Simulation summary

* NaCl-type InAs, ε$_{biax}$ = -0.8% in the (111) plane: SevenNet-l3i5 (machine-learned potential) energy relative to the unstrained cell 0.674 meV/atom, mean in-plane stress, positive in tension -0.568 GPa
* Si7Ge3Sn4 (space group R3m), at 1.5 GPa: PBEsol (remark: doubtful) density of states within about 0.4 eV of the Fermi level 0.136 states/eV per atom
* Cu$_2$PbNP (space group P4/mmm, no. 123): PET-OMat-S (machine-learned potential) volume 16.4 Å³/atom
* LaYAl$_2$O$_6$ (space group R32, no. 155), ε$_{biax}$ = -1.6% in the (0001) plane: HSE06@PBE calculated smallest direct gap 6.600 eV
* GdNi$_2$Ga$_9$ (space group P6/mmm, no. 191): PBE+U magnetic moment 0.63 μB/atom
* Ge2SSe, sheet, +4.8% biaxial strain in its plane: WC energy relative to the unstrained cell 32.73 meV/atom, mean in-plane stress, positive in tension 2.332 N/m
* Rh (space group Fm-3m): optB88-vdW elastic constant C44 179.9 GPa, Poisson's ratio (Hill average) 0.260, longitudinal speed of sound in a polycrystal 6.138 km/s, transverse speed of sound in a polycrystal 3.496 km/s, elastic Debye temperature 479.6 K [observed: C44 = 184.1 GPa (single crystal, 300 K), Poisson's ratio = 0.27, longitudinal speed of sound = 6190 m/s, transverse speed of sound = 3.64 km/s (polycrystal), Debye temperature = 480 K (low-temperature value)]
* ordered In$_{1.5}$Ga$_{0.5}$O$_3$ (space group R3, no. 146): r2SCAN volume 12.0 Å³/atom
* Hf$_2$GeNbO$_8$ (space group Amm2, no. 38), in the Hf$_2$ZrNbO$_8$ lattice: PBE calculated band gap 0.00 eV
* Ga$_3$Al$_3$As$_5$Sb (space group Cm, no. 8): MACE-MPA-0+D3(BJ) (machine-learned potential) lowest optical phonon at the zone centre (negative if imaginary) 53.07 cm⁻¹
* double perovskite Sr$_2$ZnWO$_6$ (space group P2$_1$/c, no. 14), uniaxial strain ∥ [010]: +1.5%, transverse dimensions constant: PBEsol mean distance to the nearest neighbour 2.063 Å, shortest distance from W to its first shell of neighbours 1.928 Å, longest distance from W to its first shell of neighbours 1.934 Å
* ordered WS$_{1.25}$Se$_{0.75}$ (space group Pm, no. 6), ε$_{biax}$ = -1% in the (001) plane: GFN1-xTB (tight binding) hole mass (harmonic mean over directions) 1.141 m_e, energy relative to the unstrained cell 2.502 meV/atom, mean in-plane stress, positive in tension -2.320 GPa
* SnGe2SiO8 (space group C2/m): MACE-MPA-0 (machine-learned potential) volume 9.9 Å³/atom
* LiBiSe$_3$ (space group R-3c, no. 167): revTPSS density of states within about 0.2 eV of the Fermi level 0.618 states/eV per atom
* Lu2TaNbO8 (space group C2): LAK hole mass (harmonic mean over directions) 1.813 m_e
* HfPtSi (space group F-43m): PBE hole mass (harmonic mean over directions) 0.416 m_e, shear modulus (Hill average) 65.80 GPa, Young's modulus (Hill average) 174.0 GPa, elastic constant C11 227.6 GPa, elastic constant C12 130.7 GPa